Computed values

formula  symmetry  case  functional  remark  result  observed
Zn2MgO3  C222, #21  -  HSE06@PBE  -  computed band-gap energy 3.17 eV  Zn2MgO3 (alloy, P63mc): band gap = 3.99 eV (film, optical transmission)
PdPtCoFe9  Pm, #6  +1.6% [001] uniaxial strain  DFT-PBEsol  doubtful  DOS near EF (about ±0.4 eV) 0.848 states/eV per atom  -
MnFe3  Pm-3m, #221  -  MACE-MPA-0 (machine-learned potential)  -  bulk modulus 103 GPa  -
Mo3W  P4/mmm, #123  biaxial ε∥ = -0.75%, (001) plane  MACE-MPA-0 (machine-learned potential)  -  volume 15.6 A^3/atom  -
SnTiAs2Se2  Imm2, #44  -  optB88-vdW  -  volume 23.3 A^3/atom  -
Ag3BO3  R-3c, #167  biaxial ε∥ = +1.5%, (0001) plane  DFT-PBE  -  average electron effective mass 0.57 m₀  -
wurtzite AlN  P63mc  +1.2% uniaxial strain along [0001]  MEAM (force field)  -  E_strain 1.136 meV atom⁻¹; uniaxial stress (tension positive) 2.960 GPa  -
Ti2SrBaO6  Amm2, #38  +3% (001) biaxial strain, out-of-plane dimension fixed  DFT-PBEsol  -  ⟨dNN⟩ 2.063 angstrom; shortest Sr nearest-neighbour distance 2.640 angstrom; distance from Sr to its farthest first-shell neighbor 2.952 angstrom  -